GGA-PBE gives B2 RuAl in Pm-3m (+0.8% uniaxial strain along [001]) a volume per atom of 13.7 Å³ per atom. In the lab, unstrained RuAl (Pm-3m) shows a volume of 13.39 Å³/atom (diffraction).

SevenNet-0 (machine-learned potential) gives Cu$_2$NiSn in Amm2, #38 (ε_[010] = +1.2%, uniaxial) a volume per atom of 13.8 Å³ per atom. Experiment gives unstrained Cu2NiSn (Fm-3m) a volume of 13.26 Å³/atom (diffraction).

GGA-PBE predicts that zinc blende SiGe has a volume per atom of 21.9 Å³ per atom.

optB88-vdW gives hcp Y a volume per atom of 31.9 Å³ per atom. Experimentally, Y (P63/mmc) has a volume of 33.01 Å³/atom (diffraction).

GGA-PBE gives antifluorite Na$_2$S in Fm$\bar{3}$m, #225 (+1% (001) biaxial strain) a volume per atom of 23.8 Å³ per atom. When unstrained Na2S (Fm-3m) is measured, the volume is 23.39 Å³/atom (diffraction).

GGA-PBE gives CoNiSi$_2$ in P2$_1$, #4 (ε_[001] = -1%, uniaxial) a volume per atom of 11.1 Å³ per atom.

GGA-PBE predicts that HfZrNbN$_3$ in P$\bar{3}$m1, #164 (ε_[11$\bar{2}$0] = -1%, uniaxial) has a volume per atom of 11.5 Å³ per atom.

SevenNet-l3i5 (machine-learned potential) gives Re4Ag in I4/mmm a volume per atom of 15.7 Å³ per atom.

MACE-MPA-0 (machine-learned potential) predicts that CoAgCu in P3m1, #156 has a volume per atom of 13.8 Å³ per atom.

GGA-PBEsol gives TiNbRu$_2$ in Fm$\bar{3}$m, #225 a volume per atom of 14.8 Å³ per atom.

MACE-MPA-0 (machine-learned potential) gives hcp Co in P63/mmc a volume per atom of 10.9 Å³ per atom. When it is measured, the volume is 11.08 Å³/atom (diffraction).

rigid-ion Morse (force field) gives GeO$_2$ in I4$_1$/amd, #141 a volume per atom of 10.2 Å³ per atom. Experiment gives GeO2 (P42/mnm) a volume of 9.21 Å³/atom (diffraction).